First-principles data

GaAlBN3 [P3m1] (at 2.5 GPa) was studied in mBJ, where its mean electron effective mass equals 0.45 m_e.
Within Stillinger-Weber (force field), CdHgSSe [P3m1] (-2% biaxial strain in the (0001) plane) is found to have a volume of 25.7 Å³/atom.
L12 PdPt3 (+3.6% shear strain between [110] and [001]) was studied in EAM (force field), where its energy relative to the unstrained cell equals 4.931 meV/atom and its shear stress equals 2.908 GPa.
Sc3InGa2N6 [P3m1] was studied in r²SCAN, where its hole mass (harmonic mean over directions) equals 0.649 m_e.
Within GGA-PBEsol, ordered Al0.25Ga0.75P0.75As0.25 [Cm] is found to have a calculated band gap of 1.36 eV.
Within DFT-LDA, MgHfP2 [R-3m] is found to have a density of 6.164 g/cm³, a mean distance to the nearest neighbour of 2.603 Å, a lattice constant a of 3.669 Å, a lattice constant c of 18.35 Å and a mean distance from the P site to its 6 nearest neighbours of 2.613 Å.
Within HSE, ordered Sr0.5Ca0.5Ti0.5Zr0.5O3 [F-43m] (on the lattice of SrCaHfZrO6) is found to have a calculated smallest direct gap of 3.732 eV.
Mg3CdZn2O6 [Cm] was studied in GGA-PBEsol, where its formation energy equals -2.04 eV/atom.
Eu4La3Pt4Ni12 [I-42m] was studied in PBE+U, where its largest spin moment on one atom equals 6.720 μB.
Within GGA-PBE, GeSi9 [I-4m2] is found to have a bulk modulus of 86 GPa.
Within r²SCAN, cubic ReO3 [Pm-3m] (remark: doubtful) is found to have a density of states within about 0.2 eV of the Fermi level of 0.219 states/eV per atom.
AgGaSe2 [P3m1] was studied in MACE-MPA-0 (machine-learned potential), where its volume equals 26.6 Å³/atom. As measured, AgGaSe2 (I-42d) has a volume of 24.26 Å³/atom (diffraction).
Within HSE, ferberite (FeWO4) (spins ferromagnetic) is found to have a net magnetic moment of 0.67 μB/atom.
TaVN2 [P3m1] was studied in DFT-LDA, where its density of states within about 0.4 eV of the Fermi level equals 0.571 states/eV per atom.
Within GGA-PBEsol, ordered Ge0.75Si0.25 [C2/m] is found to have a shortest distance from Si to its first shell of neighbours of 2.387 Å and a longest distance from Si to its first shell of neighbours of 2.429 Å.
RuRh [P3m1] (on the lattice of RuCo) was studied in GGA-PBE, where its density of states within about 0.2 eV of the Fermi level equals 0.870 states/eV per atom.
Within GGA-PBE, ErPtBi [F-43m] is found to have a volume of 26.0 Å³/atom.
A nanosheet of CdSn3O4 (+2% uniaxial strain in its plane, at right angles to a shortest lattice vector) was studied in PW91 (remark: doubtful), where its hole mass (harmonic mean over directions) equals 3.655 m_e.
Cd3Se2Te [I4/mmm] was studied in r²SCAN, where its density of states within about 0.2 eV of the Fermi level equals 0.149 states/eV per atom.
Pb3SnHf2O9 [P4/mmm] was studied in GGA-PBEsol (remark: doubtful), where its hole mass (harmonic mean over directions) equals 1.719 m_e.
Within GGA-PBE, TaVO5 [Pm] is found to have a lattice constant a of 3.846 Å, a lattice constant b of 3.688 Å, a lattice constant c of 6.545 Å, a density of 5.694 g/cm³, a mean distance to the nearest neighbour of 1.833 Å and a β of the conventional cell of 101.5 °.
LuBa2Cu3O6 [P4/mmm] (+2.4% uniaxial strain along [001]) was studied in GGA-PBE, where its volume equals 15.3 Å³/atom. Measurements on unstrained LuBa2Cu3O6 (P4/mmm) find a volume of 14.55 Å³/atom (diffraction).
γ-Ag3SI was studied in rSCAN (remark: doubtful: it includes the strain energy of another functional's geometry), where its formation energy equals -0.21 eV/atom.
FeAuNi2 [Pmma] was studied in AM05 (remark: doubtful: it includes the strain energy of another functional's geometry), where its formation energy equals 0.05 eV/atom.
ordered PbHf0.5Zr0.5O3 [R3m] was studied in MACE-MPA-0 (machine-learned potential) (remark: without LO-TO splitting), where its highest zone-center phonon frequency equals 755 cm-1.
Within PET-OMat-S (machine-learned potential), Pt2Ni2SiGe3 [Pm] is found to have a formation energy of -0.43 eV/atom.
ordered Cd0.25Hg0.75S0.625Se0.375 [P3m1] was studied in PET-OMat-S (machine-learned potential), where its formation energy equals -0.26 eV/atom.
Within GGA-PBE, wurtzite BSb is found to have a volume of 18.4 Å³/atom.
Au4InAg [R3] (+2% biaxial strain in the (0001) plane, other dimensions held) was studied in GGA-PBEsol, where its density of states within about 0.2 eV of the Fermi level equals 0.320 states/eV per atom and its mean in-plane stress, positive in tension equals 5.589 GPa.
Within GGA-PBEsol, Cd4S2SeTe [Cmmm] is found to have a volume of 22.1 Å³/atom.
high quartz (SiO2) (-0.75% uniaxial strain along [1-100]) was studied in HSE06@PBE, where its calculated band gap equals 7.45 eV. As measured, unstrained SiO2 (amorphous, fused silica) has a band gap of 9.0 eV (298 K).
MgLaYO4 [I4mm] was studied in r²SCAN, where its formation energy equals -3.48 eV/atom.